Computed values

Crystal	Space group	Case	Functional	Remark	Result	experiment
rhombohedral NbZrPb₂O₆	R3m, no. 160	Bi_Pb defect (site 1 of 2), 1 in 8	DFT-PBEsol	doubtful: a missing or small moment may come from starting with too little spin, or none	electronic density of states near the Fermi level (within about 0.4 eV) 0.182 states/eV per atom	-
tetragonal Nb₇BaO₉	P4/mmm, no. 123	Cl_O defect (site 1 of 4), 1 in 18	DFT-HSE06	-	ΔE_sub 3.23 eV	-
rhombohedral SnPb₄SeTe₄ (112̄0)	R3̄m, no. 166	9.0 Å film	optB88-vdW	doubtful: it includes the strain energy of another functional's geometry	surface energy γ 0.37 J m-2	-
tetragonal Ag₄Zr (110)	I4/m, no. 87	13.9 Å film	DFT-PBEsol	-	surface energy γ 1.41 J m-2	-
paraelectric Al₂BaO₄	-	H_O defect (5-fold site), 1 in 24	DFT-r2SCAN	-	ΔE_sub 6.70 eV	-
monoclinic ThBrCl	P2₁/m, no. 11	-	r2SCAN+D3(BJ)	-	a-axis lattice constant 6.273 Å; unit-cell edge length b 3.643 Å; c-axis lattice parameter 7.354 Å; calculated density 6.866 g/cc; mean distance to the closest neighbouring atom 2.933 Å; β (conventional cell) 91.04 deg	-
monoclinic BiSr₂SbO₄BrCl	Pm, no. 6	-	MACE-MPA-0 (machine-learned potential)	-	atomic volume 22.7 A^3/atom	-
triclinic Hg₂MgSTeSe	P1, no. 1	-	DFT-r2SCAN	-	atomic volume 29.1 A^3/atom	-
CaAuAl2	Cmcm	-	DFT-PBEsol	without LO-TO splitting	highest phonon wavenumber at q = 0 (without LO–TO splitting) 324 cm⁻¹	-
orthorhombic Co₃FeGe (010)	Cmcm, no. 63	14.1 Å film	DFT-HSE06	-	electronic density of states near the Fermi level (within about 0.2 eV) 0.205 states/eV per atom; spin polarization near the Fermi level 26.15 %; maximum site-projected spin moment 3.208 Bohr magnetons	-
alpha-cristobalite GeO2	P41212	-	DFT (LDA)	doubtful: it includes the strain energy of another functional's geometry	formation enthalpy -1.88 eV atom⁻¹	GeO2 (phase not stated): formation enthalpy -580 kJ/mol (298 K)
Ga2Te5	I4/m	Pd substituting for Te (4-fold site), 1 in 20	PBE0	-	calculated width of the largest electronic gap close to EF 2.179 eV; calculated electronic gap between occupied and empty levels 2.179 eV	Ga2Te5 (I4/m): smallest direct gap 1.36 eV (film, optical absorption corrected for scattering)
orthorhombic CuLaBaS₂Se	Cmcm, no. 63	Cu_S× defect, 36-atom cell, from the pure elements	optB88-vdW	doubtful: it includes the strain energy of another functional's geometry	defect formation enthalpy ΔHf 5.42 eV	-
tetragonal Rh₄FeMg₂Ge	P4/mmm, no. 123	-	PBEsol+DMFT	-	largest paramagnetic-state d-shell local moment at long times 3.047 Bohr magnetons; largest instantaneous d-electron local moment 3.161 Bohr magnetons	-
triclinic RuAgCsBrCl₅	P1, no. 1	-	TASK	-	maximum site-projected spin moment 1.351 Bohr magnetons	-
monoclinic CdK₂P₂O₇	C2/c, no. 15	S_O defect (site 3 of 4), 1 in 14	DFT-PBEsol	-	calculated width of the largest electronic gap close to EF 2.796 eV; calculated electronic gap between occupied and empty levels 2.796 eV	-